First-principles data

At the HSE level, the (100) surface of CaIr2GaSi (P4/nmm) (8.2 Å film) shows a theoretical band gap of 0.0 eV.
At the HISS level, the (10-10) surface of Au5Sn (R32) (8.8 Å film) shows a theoretical band gap of 0.0 eV. Experiment gives bulk Au5Sn (R32) a band gap of 0 eV (a metal, no gap).
According to HSE, the (110) facet of Pd5Au4Bi (P4/mmm) (film thickness 7.1 Å) has a theoretical band gap of 0.0 eV.
At the HSE level, the (10-10) facet of La3RuIn (P6_3/mmc) (film thickness 13.0 Å) shows a theoretical band gap of 0.0 eV.
According to HSE, a (11-20) film of BaRhCu2 (about 8 Å thick (on the ordered crystal's own axes), with Ni for the outermost Cu) has a theoretical band gap of 0.0 eV.
At the HSE level, D019 Co3Pt shows a theoretical band gap of 0.0 eV.
At the DFT-LDA level, a thin film exposing the (101) face of CdO (~10 Å thick) shows a theoretical band gap of 0.8 eV.
At the HSE12s level, NiAs-type MgTe shows a theoretical band gap of 1.4 eV. Experiment gives MgTe (F-43m) a band gap of 3.5 eV (quoted in the Experimental column of Table 1).
According to HSE12s, Hf2InC (R3m) has a theoretical band gap of 0.0 eV. As measured, Hf2InC (211 MAX phase, P63/mmc) has a band gap of 0 eV (a metal, no gap).
According to BLYP, SrPtAuSn2 (P4/nmm) has a theoretical band gap of 0.0 eV.
At the BEEF-vdW level, the (110) facet of Pt8Pd (I4/mmm) (film thickness 5.9 Å) shows a theoretical band gap of 0.0 eV.
According to revTPSS, δ-Ni2Al3 has a theoretical band gap of 0.0 eV.
At the PBEsol+DMFT level, a thin film exposing the (101) face of Pt3Ga (~9 Å thick, outermost Pt replaced by Pd) shows a theoretical band gap of 0.0 eV.
According to HSE, the (110) facet of IrCo4Al5 (P4/mmm) (film thickness 4.1 Å) has a theoretical band gap of 0.0 eV.
According to HSEsol, CaMgAgGa (F-43m) has a theoretical band gap of 0.0 eV.
According to rVV10, the (0001) facet of Fe3Si (P6_3/mmc) (film thickness 4.1 Å) has a theoretical band gap of 0.0 eV. Experiment gives bulk Fe3Si (Fm-3m) a band gap of 0 eV (metallic, no gap).
At the r²SCAN level, Ni3PtAg2Cu2Al8 (Fmm2) shows a theoretical band gap of 0.0 eV.
According to sX-LDA, Rb3TaSe3Te (Cmc2_1) has a theoretical band gap of 2.2 eV.
At the r²SCAN level, the (010) facet of Mg6SSe5 (C2/m) (film thickness 5.7 Å) shows a theoretical band gap of 0.7 eV.
According to N12, the (010) surface of Ba2GeO2S2 (P21/m) (6.1 Å film) has a theoretical band gap of 3.3 eV.
At the rev-vdW-DF2 level, a thin film exposing the (100) face of CaSn4Se6 (~9 Å thick, indexed on the ordered crystal's axes, outermost Se replaced by Te) shows a theoretical band gap of 0.0 eV.
According to HSE, the (100) facet of MoPt3 (I4/mmm) (film thickness 5.8 Å) has a theoretical band gap of 0.0 eV.
At the r²SCAN level, the (11-20) facet of SrCaAu2Sn2 (P-3m1) (film thickness 7.2 Å) shows a theoretical band gap of 0.0 eV.
According to optB88-vdW, Ti3VMoC5 (Cm) has a theoretical band gap of 0.0 eV.